Compound, Symmetry, System, Method, Result, experiment
rock-salt TmTe, -, 4f states included as valence states, PBE, transverse optical phonon frequency at the Γ point 119 cm^-1, zone-centre TO phonon = 115 cm⁻¹ (IR reflectivity)
tetragonal LuNi2B2C, "I4/mmm, tetragonal", -, PBE0, net spin moment 0.0 Bohr magnetons per atom, -
Ba4Ag3Ge20, Pm-3n, -, PBE0, average volume per atom 24 A^3/atom, volume = 23.59 Å³/atom (diffraction)
orthorhombic VIr, -, -, r2SCAN+D3, V spin moment 0.00 μ_B, -
orthorhombic ScSI, "Pmmn, orthorhombic", -, PBEsol, cell parameter a 3.853 Å; lattice parameter b 5.043 Å; length of lattice vector c 9.064 Å, -
AlSb, F-43m, -, AM05, cell parameter a 6.172 Å, "a = 6.136 Å (sphalerite, 298 K)"
monoclinic KEuPSe4, "P2_1/m, monoclinic", -, AM05, cell parameter a 6.794 Å; lattice parameter b 6.871 Å; length of lattice vector c 9.220 Å; lattice parameter β 107.66 deg, "a = 6.847, b = 6.952, c = 9.044 Å (crystal structure refinement, on the paper's own axes)"
PbSiO3, P2/c, -, "r2SCAN, corrected for spin-orbit coupling", formation energy -2.3 eV/atom, formation enthalpy = -2.375 eV/atom (monoclinic)
fluorite CdF2, -, -, HSE06+D3, cell parameter a 5.378 Å, a = 5.388 Å (cubic)
sulvanite-type Cu3NbSe4, -, r2SCAN-optimized structure, CAM-B3LYP, calculated smallest direct gap 5.40 eV, "smallest direct gap = 2.45 eV (powder, optical absorption)"
R-phase BiFeO3, -, -, "revPBE+D3, Reuss's bound, as under hydrostatic pressure", bulk modulus B_0 103 GPa, "bulk modulus = 100 GPa (powder, synchrotron XRD in a diamond anvil cell at room temperature)"
tetragonal EuIr2Si2, "I4/mmm, tetragonal", -, BLYP, cell parameter a 4.191 Å; length of lattice vector c 10.392 Å, "a = 4.074, c = 10.108 Å (diffraction)"
LaAu2Ge2, I4/mmm, -, revPBE+D3, average volume per atom 20 A^3/atom, -
M-type hexaferrite PbFe12O19, -, -, "r2SCAN+rVV10, corrected for spin-orbit coupling", formation energy -1.7 eV/atom, -
tetragonal CeCoIn5, "P4/mmm, tetragonal", -, PBE, C33 120 GPa; C44 35.9 GPa; C66 44.6 GPa, -
zinc-blende AlAs, F-43m, -, BLYP, highest phonon frequency as q → 0 including the nonanalytic term 370 cm^-1; LO(Γ) frequency 370 cm^-1, zone-centre LO phonon = 404.1 cm⁻¹ (Raman)